DFT results

## SrZn2O3 (Immm)
r2SCAN results
electron band mass: 0.30 m_e

## orthorhombic W2Ru5Ir (Amm2, orthorhombic)
PET-OMAD-S (machine-learned potential) results
remark: without LO-TO splitting
highest phonon wavenumber at q = 0 (without LO–TO splitting): 257 cm⁻¹

## rhombohedral Ba2BiSbO6, -1% equibiaxial strain in (0001)
TASK results
theoretical VBM–CBM gap: 2.88 eV

## tetragonal SrMgZnIn2 (I-4m2, tetragonal)
PBEsol results
remark: without LO-TO splitting
highest phonon wavenumber at q = 0 (without LO–TO splitting): 225 cm⁻¹

## Ba2CuAuO4 (P4/mmm), -1% biaxial strain in the (100) plane
PBEsol results
total magnetic moment per atom: 0.05 μ_B/atom

## Ca2AuGa3 (Cm), -2.4% uniaxial strain along [001], other dimensions held
MACE-MPA-0 (machine-learned potential) results
remark: without LO-TO splitting
highest phonon wavenumber at q = 0 (without LO–TO splitting): 182 cm⁻¹

## hexacelsian (BaAl2Si2O8) (P-3, trigonal)
r2SCAN+rVV10 results
E_form: -3.30 eV atom⁻¹
measured: BaAl2Si2O8 (phase not stated): formation enthalpy = -4222.1 kJ/mol (298 K)

## KNaSe6At2 (R3)
PBEsol results
mean atomic volume: 38.5 Å³/atom

## rhombohedral Hf2Mn3Ir (R-3m, rhombohedral), -1% equibiaxial strain in (11-20)
PBEsol results
remark: not the ground state; doubtful; without LO-TO splitting
highest phonon wavenumber at q = 0 (without LO–TO splitting): 328 cm⁻¹

## Co2FeAl (P4/mmm)
TM results
D(E) averaged from about 0.2 eV below to about 0.2 eV above EF: 0.302 states/eV per atom
mean Fermi speed: 4.732 10⁵ m/s
spin polarisation near the Fermi level: 44.09 %
maximum site-projected spin moment: 2.743 Bohr magnetons
measured: CoFe0.5Al0.5 (Pm-3m): ordered moment = 2.68 μB (film, 10 nm, for Fe, 300 K, XMCD sum rules)

## RhPdZnAl (P4mm), at 12 GPa
optB88-vdW results
D(E) averaged from about 0.2 eV below to about 0.2 eV above EF: 0.286 states/eV per atom
mean Fermi speed: 6.209 10⁵ m/s

## tetragonal Ti2Pt2GeSi (P-4m2, tetragonal)
SevenNet-l3i5 (machine-learned potential) results
lowest Γ-point phonon frequency excluding acoustic modes (imaginary reported as negative): 89.13 cm⁻¹

## orthorhombic ordered Sn0.1Si0.5Ge0.4 (Imm2, orthorhombic)
r2SCAN results
remark: doubtful
electron band mass: 0.26 m_e

## monoclinic BaSr5Se3Te3 (Cm, monoclinic)
r2SCAN results
mean atomic volume: 35.2 Å³/atom

## La2IrPd (Amm2)
r2SCAN results
crystallographic density Dx: 9.736 g/cm^3
mean nearest-neighbour distance: 2.978 Å
unit cell dimension a: 4.461 Å
unit-cell parameter b: 3.991 Å
cell parameter along the c axis: 11.04 Å
average distance from the Ir site to its first coordination shell: 2.954 Å

## trigonal InGa5As6 (P31m, trigonal), [11-20] axis strained uniaxially by -1.5%
PBEsol results
remark: without LO-TO splitting
highest phonon wavenumber at q = 0 (without LO–TO splitting): 271 cm⁻¹

## rhombohedral Cu2Ge3S2Se3 (R3m, rhombohedral), 0.5 GPa
PBEsol results
remark: without LO-TO splitting
highest phonon wavenumber at q = 0 (without LO–TO splitting): 240 cm⁻¹

## monoclinic CdMgZnSSe2 (Cc, monoclinic)
PBEsol+U results
remark: doubtful: it includes the strain energy of another functional's geometry
energy relative to the composition-weighted average of CdZn2SSe2 and CdMg2SSe2 in their Imm2 forms: 4.305 meV atom⁻¹

## tetragonal VPd (P4/nmm, tetragonal), at the lattice parameters of TaPd
r2SCAN results
out-of-plane (c-axis) ρλ product: 20.96 10⁻¹⁶ Ω m²

## tetragonal CaRhNiGe2 (I-4m2, tetragonal), at the lattice parameters of CaRhNiSi2
PBEsol results
D(E) averaged from about 0.2 eV below to about 0.2 eV above EF: 0.576 states/eV per atom

## tetragonal Ti2PdAl8 (P4/mmm, tetragonal)
vdW-DF3-opt2 results
mean atomic volume: 16.0 Å³/atom

## orthorhombic ZnHg3SSe2Te (Pmm2, orthorhombic)
PET-OMAD-S (machine-learned potential) results
mean atomic volume: 27.3 Å³/atom

## tetragonal Ta4Rh3Au (I4/mmm, tetragonal)
RPA@r2SCAN results
energy relative to the composition-weighted average of TaRh and TaAu in their P4/mmm forms: 0.439 meV atom⁻¹

## ceria (CeO2) (Fm-3m), -4.5% biaxial strain in the (110) plane, other dimensions held
HSE06 results
theoretical direct band gap: 4.034 eV
measured: unstrained CeO2 (cubic fluorite, Fm-3m): smallest direct gap = 3.27 eV (powder, UV-vis absorption)